Computed values

## vanadium(IV) sulfide (VS₂), 2D form, at the lattice parameters of TaS₂
WC results
density of states within about 0.2 eV of the Fermi level: 0.434 states/eV per atom
spin polarisation near the Fermi level: 47.24 %
largest spin moment on one atom: 1.067 μB

## zirconium orthogermanate (ZrGeO₄) (space group I4̄m2, No. 119)
PBEsol results
volume: 12.4 Å³/atom
experiment: ZrGeO4 (I41/a): volume 10.41 Å³/atom (diffraction)

## SnSi₇Ge₈ (space group Pm, No. 6), -2% isotropic strain within the (100) plane
PBEsol results
volume: 21.5 Å³/atom

## CSi₃ (space group P4̄m2, No. 115)
PBE results
lattice constant a: 3.440 Å
lattice constant c: 5.028 Å
density: 2.687 g/cm³
mean distance to the nearest neighbour: 2.068 Å
shortest distance from Si to its first shell of neighbours: 1.997 Å
longest distance from Si to its first shell of neighbours: 2.282 Å

## Na2TeO3 (space group Pma2), +0.75% uniaxial strain along [100]
PBEsol results
mean electron mass: 0.98 m_e

## GaAlN₂ (space group P3m1, No. 156)
PBE+D3 results
calculated band gap: 2.67 eV

## Ta₃NbC₄ (space group C2/m, No. 12)
PET-OMat-S (machine-learned potential) results
lowest optical phonon at the zone centre (negative if imaginary): 84.11 cm⁻¹

## SrAl₂TiO₆ (space group P4/mmm, No. 123)
revTPSS results
remark: doubtful: it includes the strain energy of another functional's geometry
energy of formation: -2.70 eV/atom

## PbSi₅C₆ (space group P3m1, No. 156)
PBEsol results
lattice constant a: 3.181 Å
lattice constant c: 15.78 Å
density: 5.040 g/cm³
mean distance to the nearest neighbour: 1.906 Å

## cubic CsPbBr3 (space group Pm-3m)
PBEsol results
volume: 40.6 Å³/atom
experiment: volume 40.45 Å³/atom (diffraction)

## PdPt₂Ni (space group Pmmm, No. 47), -3.6% axial strain along [010] at fixed cross-section
LDA results
net moment: 0.00 μB/atom

## RuNiGe₂ (space group P2₁, No. 4), 12 GPa
PBE results
longest distance from Ru to its first shell of neighbours: 2.978 Å
change in volume: -6.159 %

## YAlGa₂N₄ (space group I4̄, No. 82), uniaxial [001] strain of -0.8%
PBEsol results
volume: 12.5 Å³/atom

## In₃GaSe₄ (space group Cmmm, No. 65)
rev-vdW-DF2 results
density of states within about 0.2 eV of the Fermi level: 0.374 states/eV per atom

## scandium orthoaluminate (ScAlO₃) (space group R32, No. 155), -1.5% isotropic strain within the (112̄0) plane
rigid-ion Morse (force field) results
volume: 9.9 Å³/atom
experiment: unstrained ScAlO3 (Pnma): volume 9.30 Å³/atom (293 K, diffraction)

## PdCoGeSi (space group P4mm, No. 99)
SevenNet-l3i5 (machine-learned potential) results
remark: doubtful: it relaxed to a cell whose proportions differ from the given one's by over 8%; without LO-TO splitting
top optical phonon: 305 cm-1

## SnGe₂Se₂Te (space group P3m1, No. 156)
rev-vdW-DF2 results
calculated smallest direct gap: 0.378 eV

## silicon(IV) oxide (SiO₂) (space group P6₂22, No. 180)
vdW-DF2 results
remark: without LO-TO splitting
top optical phonon: 1125 cm-1
experiment: SiO2 (P42/mnm): highest zone-centre phonon 966.2 cm⁻¹ (Raman)

## ZrCo₆Ge₃Si₃ (space group P6̄m2, No. 187), uniaxial [11̄00] strain of -0.8%
MACE-MPA-0 (machine-learned potential) results
volume: 12.7 Å³/atom

## CsVOF₃ (space group Pbam, No. 55)
r2SCAN results
largest spin moment on one atom: 1.080 μB

## SnGeSi₄O₁₂ (space group C2, No. 5)
rigid-ion Morse (force field) results
volume: 14.3 Å³/atom

## Hf3Ti5N8 (space group P2/m), +1% biaxial strain in the (001) plane
PET-OMat-S (machine-learned potential) results
energy relative to the unstrained cell: 2.946 meV/atom
mean in-plane stress, positive in tension: 4.520 GPa

## Li₄C₂N₃F₃ (space group P6̄2m, No. 189)
PBE+D3(BJ) results
remark: doubtful
lattice constant c: 5.960 Å

## CoNi₂Si₆ (space group Immm, No. 71)
LAK results
density of states within about 0.2 eV of the Fermi level: 0.124 states/eV per atom